We ran HSE06 on Be2GaBS5 (P1) and found that its calculated band gap is 3.65 eV.

When RbKYNbO₅ (P4/nmm) is calculated with r2SCAN, the volume is 16.3 Å³ per atom.

We ran r2SCAN on EuIrGe2 (Cmcm) and found that its shear modulus is 32 GPa and its Young's modulus is 86 GPa.

When the manganese chloride MnCl₃ (C2/m) is calculated with r²SCAN+U+rVV10, the density is 2.88 g/cm³ and the energy above competing phases is -25 meV/atom.

When the lutetium tin germanide LuSnGe (Cmcm) is calculated with r2SCAN, the volume is 22.4 Å³ per atom.

We ran r²SCAN+rVV10 on Rh2CoSb (I4/mmm) and found that its formation energy is -0.26 eV per atom.

When the barium lead mercury fluoride BaPbHgF₆ (P3m1) is calculated with DD-r²SCANH with spin-orbit coupling, the excess of the least direct gap over the band gap by DD-r2SCANH is 1.29 eV.

We ran r2SCAN on cryolite-type Na₃TiF₆ and found that its density is 3.05 g/cm³, its energy above competing phases is -17 meV/atom and its cohesive energy is 4.61 eV/atom.

When the Li-Gd-Mg-Al compound LiGd₂MgAl₂ (C2/m) is calculated with r2SCAN, the shear modulus is 36.9 GPa and the Young's modulus is 90 GPa.

We ran HSE06 on the silver bismuth telluride AgBiTe₂ (R3m) and found that its calculated least direct gap is 1.16 eV. Experimentally, AgBiTe2 (rocksalt (B1), Fm-3m) has a band gap of 0.3 eV.

When LiBPO4F (Cc) (gap: HSE06) is calculated with the Bethe-Salpeter equation (on r²SCAN's bands, from HSE06's gap), the photon energy of the first bright exciton (counted from HSE06's gap) is 7.51 eV.

We ran r2SCAN on the Rh-Sn compound RhSn₂ (I4/mcm) and found that its density is 9.56 g/cm³, its energy above competing phases is 51 meV/atom, its cohesive energy is 4.34 eV/atom and its states at Fermi level is 0.39 per eV per atom. Experiment gives RhSn2 (CoGe2 type) a density of 9.39 g/cm³ (low-temperature form).

We ran r2SCAN on CsCrO₃F (Cc) and found that its magnetic moment is 0.00 μB per atom.

When the uranium nickel boride U₂Ni₂₁B₆ (Fm3̄m) is calculated with r2SCAN, the volume is 10.1 Å³ per atom. In the lab, it shows a volume of 10.40 Å³/atom (diffraction).

We ran DD-RSH-CAM with spin-orbit coupling on sphalerite (ZnS) and found that its calculated excess of the least direct gap over the band gap by DD-RSH-CAM is 0.00 eV.

When Ra2PbO4 (Pbam) is calculated with r2SCAN (remark: the crystal is unstable), the energy to give off O2 is 2.21 eV per molecule.

We ran r2SCAN on the barium palladium arsenide BaPd₂As₂ (C2/m) and found that its density is 7.77 g/cm³, its cohesive energy is 4.02 eV/atom and its states at Fermi level is 0.45 per eV per atom.

We ran r2SCAN on LiBH₄ (P2₁) and found that its magnetic moment is 0.00 μB per atom.

We ran HSE06 on Tl₂HgGeTe₄ (I4̄2m) and found that its calculated band gap is 0.66 eV.

We ran PBE on simple cubic P and found that its volume is 14.6 Å³ per atom. Experiment gives P (Cmce) a volume of 19.03 Å³/atom (293 K, diffraction).

When K2AgCuF6 (Fm-3m) is calculated with r2SCAN, the density is 4.13 g/cm³ and the cohesive energy is 3.62 eV/atom.

We ran r2SCAN on Mn₅Sb₂O₁₂ (R3̄) and found that its volume is 11.0 Å³ per atom.

We ran r²SCAN with spin-orbit coupling in second variation on the cesium chromium chloride Cs₂CrCl₅ (P4/mmm) and found that its orbital moment of the most magnetic atom in r2SCAN is -0.022 μB.

When Hg₅Ga₂Ge₂Se₁₁ (P1) is calculated with r2SCAN, the calculated least direct gap is 1.45 eV.

We ran HSEsol on RbTlCl2 (Pmma) and found that its formation energy is -1.52 eV per atom.

When the thallium aluminum iodide TlAlI₄ (I4̄2m) is calculated with PBE, the magnetic moment is 0.00 μB per atom.

We ran r2SCAN on Er₅C₂N₂ (R3̄m) (remark: 4f moments left out) and found that its magnetic moment is 0.00 μB per atom.

We ran r2SCAN on betaII-Li₂FeSiO₄ and found that its largest atomic moment is 3.26 μB, its magnetisation is 0.00 T and its lead of parallel spins over the best other order is -6 meV per magnetic atom.

We ran DD-r²SCANH with spin-orbit coupling on tetragonal CsAuCl₃ perovskite (I4/mmm) and found that its calculated band gap is 1.73 eV.

We ran r2SCAN on PmHO (R3̄m) and found that its volume is 14.2 Å³ per atom.

When CeV₂Si₂N (P4/mmm) is calculated with PBE, the bulk modulus is 164 GPa.

When the protactinium silicide PaSi₂ (P6/mmm) is calculated with r2SCAN, the volume is 18.4 Å³ per atom.